Simulation summary

GGA-PBE run on VW4N5 in P-6m2, -2.25% biaxial strain in the (0001) plane finished: perpendicular strain ε_⊥ along the (0001) normal = 1.514 %
GGA-PBEsol run on Ga2TeSe, freestanding sheet (remark: doubtful) finished: EA = 3.84 eV
GGA-PBEsol run on trigonal ZrSi3C2Ge2 in P3m1, trigonal, 15 GPa finished: DOS near E_F (about ±0.2 eV) = 0.308 states/eV per atom
GGA-PBE run on LiNbO3-type LiTaO3, (0001) in-plane biaxial strain of +2.4% finished: energy relative to the unstrained structure = 8.433 meV atom⁻¹, average in-plane stress (tensile positive) = 4.964 GPa
HSE06@PBE run on Pb2InSbO6 in P4/mmm, on the lattice of Pb2GaSbO6 finished: theoretical E_g (direct) = 3.387 eV
GGA-PBE run on rhombohedral Li2TaNbO6 in R-3, rhombohedral, (0001) in-plane biaxial strain of +1.2% finished: perpendicular strain ε_⊥ along the (0001) normal = -0.836 %
LDA run on Zr5C3Si2 in R-3m, at 12 GPa finished: mean atomic volume = 14.1 Å³/atom
r²SCAN run on rhombohedral HgZnTe2 in R3m, rhombohedral finished: mean atomic volume = 31.8 Å³/atom
GGA-PBE run on tetragonal Cu3Cl2Br in I4/mmm, tetragonal finished: formation enthalpy = -0.20 eV per atom
GGA-PBEsol run on RuFe3C4 in R3, +1.12% shear strain between [11-20] and [1-100] finished: mean NN distance = 1.890 Å, d_min(C–first shell) = 1.875 Å, distance from carbon to the furthest atom in its first coordination sphere = 2.021 Å
GFN1-xTB (tight binding) run on monoclinic Ga2O3, [010] axis strained by +2%, remaining dimensions unchanged finished: energy relative to the unstrained structure = 2.950 meV atom⁻¹, axial stress under uniaxial loading (tensile positive) = 4.148 GPa
WC run on trigonal GeSi3C4 in P3m1, trigonal, +0.75% strain applied along the [0001] axis finished: electron effective mass m* = 0.35 m₀
CHGNet 0.3.0 (machine-learned potential) run on cubic SnSi3Ge4 in P-43m, cubic, biaxially strained by -2.25% in the (111) plane, cell otherwise fixed finished: energy relative to the unstrained structure = 10.11 meV atom⁻¹, average in-plane stress (tensile positive) = -3.238 GPa
GGA-PBEsol run on SnO2 in Fd-3m finished: mean atomic volume = 14.9 Å³/atom; vs experiment: SnO2 (P42/mnm): volume 11.92 Å³/atom (diffraction)
MACE-MPA-0 (machine-learned potential) run on cubic LiScIr4O8 in F-43m, cubic (remark: without LO-TO splitting) finished: top zone-centre optical mode = 520 cm-1
LDA run on monoclinic Fe2CoNi in P2/m, monoclinic, -1% strain applied along the [010] axis finished: DOS near E_F (about ±0.2 eV) = 0.958 states/eV per atom, average v_F = 2.792 10⁵ m/s, near-E_F spin polarization = -67.66 %, maximum local spin moment = 2.687 μ_B
GGA-PBEsol run on YNbO4 in P21 finished: isotropic aggregate V_S = 3.696 km/s, elastic-constant Debye temperature T_D = 538.4 K
PBE+D3(BJ) run on hexagonal V2WMoS8 in P-6m2, hexagonal, (0001) in-plane biaxial strain of -3% finished: cell length a = 3.050 Å, unit-cell edge length c = 23.92 Å, ρ_calc = 5.498 g/cc, mean NN distance = 2.350 Å, d_min(W–first shell) = 2.388 Å, distance from tungsten to the furthest atom in its first coordination sphere = 2.388 Å
GGA-PBE run on Ba2FeNbO6 in Amm2, +1.6% biaxial strain in the (001) plane finished: distance from niobium to the furthest atom in its first coordination sphere = 2.105 Å, perpendicular strain ε_⊥ along the (001) normal = -0.900 %
GGA-PBE run on GeS, freestanding sheet finished: EA = 3.34 eV
GGA-PBEsol run on Mg6As3Bi in R-3m finished: DOS near E_F (about ±0.2 eV) = 0.134 states/eV per atom
GGA-PBEsol run on orthorhombic MgCuZn in Imma, orthorhombic, +1% strain applied along the [100] axis (remark: doubtful) finished: energy relative to the unstrained structure = 0.650 meV atom⁻¹
PET-MAD-S 1.6+D3(BJ) (machine-learned potential) run on monoclinic Mo4S3Se3Te2 in Pm, monoclinic finished: lowest optical phonon frequency at Γ (imaginary shown as negative) = 26.06 cm-1
GGA-PBE run on orthorhombic AuCuSn8 in C222, orthorhombic, -0.8% strain applied along the [010] axis finished: energy relative to the unstrained structure = 0.217 meV atom⁻¹, axial stress under uniaxial loading (tensile positive) = -0.326 GPa